Q: What does r2SCAN+rVV10 give for ZrCoNi₄ (space group F4̄3m, No. 216) (at 2.5 GPa)?
A: The net moment is 0.43 μB/atom.

Q: What does HSE06 hybrid DFT give for AlB₄N₅ (space group R3m, No. 160) (under biaxial strain of +1% in the (0001) plane)?
A: The theoretical band gap is 4.39 eV.

Q: What does PET-MAD-S 1.6 (machine-learned potential) give for Ba2Cd3AuGe4 (space group C222)?
A: The energy of formation is -0.46 eV/atom.

Task: estimate the MACE-MPA-0+D3(BJ) (machine-learned potential) result for w-BN (space group P63mc) (+3.38% shear strain between [1-100] and [11-20]) (remark: without LO-TO splitting).
Answer: top optical phonon 1097 cm-1
Experiment gives unstrained BN (hexagonal, AA' stacking, P63/mmc) a highest zone-centre phonon of 1366 cm⁻¹ (Raman spectroscopy).

Q: What does r2SCAN meta-GGA give for K₂TlPBr₆ (space group R3̄, No. 148)?
A: The lowest optical phonon at the zone centre (negative if imaginary) is 22.79 cm⁻¹, the mean electronic relative permittivity is 4.563 and the long-wavelength refractive index (mean over directions) is 2.136.

Q: What does HSE03 give for Sn3Si4Ge2C3 (space group Cm)?
A: The energy of mixing from SnGe2C and SnSi2C in the R3m structure is 38.11 meV/atom.

Task: estimate the PET-OMat-S+D3(BJ) (machine-learned potential) result for LiTaOsSi (space group F4̄3m, No. 216).
Answer: shear modulus (Hill average) 109.4 GPa, Young's modulus (Hill average) 280.2 GPa, elastic constant C11 302.0 GPa, elastic constant C12 168.5 GPa, elastic constant C44 152.3 GPa and Poisson's ratio (Hill average) 0.281

Task: estimate the HSE06 hybrid DFT result for Rb3YI6 (space group R-3).
Answer: theoretical band gap 4.64 eV

Q: What does r2SCAN meta-GGA give for Zn₃CoN (space group P4/mmm, No. 123) (+1% uniaxial deformation along [001]) (remark: without LO-TO splitting)?
A: The top optical phonon is 693 cm-1.

Task: estimate the r2SCAN+D3(BJ) result for V3GeS8 (space group Immm).
Answer: energy of formation -0.80 eV/atom

Q: What does DFT-LDA give for anti-CdI2-type Ti₂O?
A: The density of states within about 0.2 eV of the Fermi level is 0.359 states/eV per atom and the mean Fermi velocity is 3.646 10⁵ m/s.

Q: What does AM05 give for CoIn (space group Pm-3m)?
A: The energy of formation is 0.14 eV/atom.

Task: estimate the DFT (PBEsol) result for Ti₅Ir (space group P4/mmm, No. 123).
Answer: elastic constant C33 160.1 GPa, elastic constant C44 84.13 GPa, Poisson's ratio (Hill average) 0.311, longitudinal speed of sound in a polycrystal 5.460 km/s, transverse speed of sound in a polycrystal 2.861 km/s and elastic Debye temperature 379.1 K

Q: What does DFT-LDA give for ordered Ga₀.₈Al₀.₂P₀.₂As₀.₈ (space group R3m, No. 160)?
A: The mean electron mass is 0.04 m_e.

Q: What does MACE-MPA-0 (machine-learned potential) give for PdSe₂F (space group C222₁, No. 20) (+1% uniaxial deformation along [100])?
A: The lowest optical phonon at the zone centre (negative if imaginary) is 40.69 cm⁻¹.

Q: What does BEEF-vdW give for Ba₄Zn₃AgGe₄ (space group I4̄2m, No. 121)?
A: The theoretical band gap is 0.00 eV.

Task: estimate the HSE06 hybrid DFT result for WRu₂Ni (space group I4/mmm, No. 139).
Answer: density of states within about 0.2 eV of the Fermi level 0.770 states/eV per atom and mean Fermi velocity 5.037 10⁵ m/s

Q: What does r2SCAN meta-GGA give for AgP₂ (space group P2₁/c, No. 14)?
A: The shortest distance from P to its first shell of neighbours is 2.198 Å and the longest distance from P to its first shell of neighbours is 2.692 Å.

Task: estimate the r2SCAN meta-GGA result for RbGaGeCl₆ (space group P312, No. 149).
Answer: mean electron mass 1.12 m_e

Q: What does PET-OMat-S (machine-learned potential) give for SrPbFeTaO6 (space group F-43m) (remark: not the ground state)?
A: The longitudinal speed of sound in a polycrystal is 5.890 km/s, the transverse speed of sound in a polycrystal is 3.178 km/s and the elastic Debye temperature is 453.9 K.

Q: What does r2SCAN meta-GGA give for Rh₃Cu₆InSn₂ (space group C2/m, No. 12) (+4.5% shear deformation between [010] and [100])?
A: The density of states within about 0.4 eV of the Fermi level is 0.360 states/eV per atom, the energy relative to the unstrained cell is 6.137 meV/atom and the shear stress is 3.095 GPa.

Task: estimate the rVV10 result for PtTiNb2S8 (space group P3m1) (+1.2% biaxial strain in the (0001) plane).
Answer: density of states within about 0.4 eV of the Fermi level 0.443 states/eV per atom, energy relative to the unstrained cell 3.130 meV/atom and mean in-plane stress, positive in tension 1.992 GPa

Task: estimate the r2SCAN meta-GGA result for BeZnSi2Sb4 (space group I-4).
Answer: lowest optical phonon at the zone centre (negative if imaginary) 72.52 cm⁻¹

Task: estimate the WC result for Na4BaAs2 (space group R-3m).
Answer: elastic constant C13 13.29 GPa, elastic constant C33 44.14 GPa, elastic constant C44 15.28 GPa, Poisson's ratio (Hill average) 0.239, longitudinal speed of sound in a polycrystal 3.900 km/s and transverse speed of sound in a polycrystal 2.284 km/s

Task: estimate the r2SCAN+D3(BJ)-ATM result for SrAg₂Ga (space group R3̄m, No. 166) (-1.6% uniaxial deformation along [11̄00]).
Answer: volume 23.8 Å³/atom

Q: What does DFT (PBEsol) give for TiTa2AlC2 (space group P63/mmc)?
A: The density of states within about 0.4 eV of the Fermi level is 0.280 states/eV per atom.

Q: What does DFT (PBEsol) give for ordered PbHf₀.₅Ti₀.₅O₃ (space group R3, No. 146) (fixed Pb₂HfZrO₆ cell)?
A: The theoretical band gap is 2.33 eV.

Q: What does r2SCAN meta-GGA give for InN (space group P6̄m2, No. 187)?
A: The density of states within about 0.2 eV of the Fermi level is 0.099 states/eV per atom.

Task: estimate the MS1 result for Ba2BiNbO6 (space group R-3) (-1% biaxial strain in the (0001) plane).
Answer: volume 15.7 Å³/atom

Task: estimate the r2SCAN meta-GGA result for TiAs (space group P6₃/mmc, No. 194) (uniaxial ε_[112̄0] = +4.5%, ε⊥ = 0).
Answer: phonon-limited resistivity at 300 K 46.3 μΩ cm

Task: estimate the PET-OMAD-S (machine-learned potential) result for LaRu₂Zn₂C (space group P4/mmm, No. 123).
Answer: energy of formation -0.28 eV/atom

Task: estimate the DFT-LDA result for KLaTi₂O₆ (space group C2/m, No. 12) (uniaxial ε_[010] = +2%, ε⊥ = 0).
Answer: theoretical band gap 3.38 eV